Computed values

Crystal	Space group	Case	Method	Remark	Theoretical lowest direct bandgap [eV]	experiment
Mg1 S3 Zn2	Imm2	-	OFR2	-	2.548	-
ordered Cd0.5Hg0.5Te	P3m1	-	HSE06	-	0.558	-
KSrBr3	Cmcm	-	HSE06	-	5.504	-
Bi1 Ga1 Te2 (10-10) surface	R-3m	7.6 Å film	HSE06	-	0.709	-
Pb3CdS2Se2	R-3m	(11-20) surface, 10.4 Å film	optB86b-vdW	-	0.737	-
Ge1 Na1 P1 (11-20) surface	P6_3mc	7.2 Å film	HISS	-	1.365	-
Al2GeO5	Cmcm	(001) surface, 9.4 Å film	HSE06	-	6.065	-
ordered MgSe0.5Te0.5	R-3m	-	LDA	-	1.181	-
Au1 C2 Na1 (110) surface	P4/mmm	5.3 Å film	HSEsol	-	3.061	-
epsilon-InSe	-	2D sheet, 3 layers	PBEsol+D3(BJ)	-	0.831	InSe (P-6m2): optical gap = 2.84 eV (film, 1 layer, 300 K, photoluminescence)
theta-Al2O3 (100) surface	-	17.2 Å film	LDA	-	4.600	bulk Al2O3 (α, R-3c): band gap = 8.8 eV (300 K)
In2ZrF6	C2/m	(010) surface, 3.9 Å film	r2SCAN	-	4.345	-
CsMgBr3	P63/mmc	(10-10) surface, 6.5 Å film	GW (G0W0@r2SCAN)	doubtful	7.372	-
BeCd2O3	Cmc21	(110) surface, 15.0 Å film	HSE12	-	2.298	-
L-Mg2NF	-	-	r2SCAN	-	3.009	-
Cd1 Mg1 Te5 Zn3 (010) surface	Cm	8.8 Å film	HSE06	-	2.675	-